Calculated properties

1. HfPSe (Immm): DFT-LDA calculated band-gap energy 0.00 eV
2. LaCN2F (Cmcm): M08-SO calculated band-gap energy 6.48 eV
3. CuBiW2O8 (P1), under biaxial strain of +0.5% in the (001) plane: DD-r2SCANH calculated band-gap energy 2.48 eV; vs measured: unstrained CuBiW2O8 (P1): band gap = 1.97 eV (powder, band-edge photoluminescence)
4. AgRb2GaF6 (P-3m1): r2SCAN meta-GGA calculated band-gap energy 3.61 eV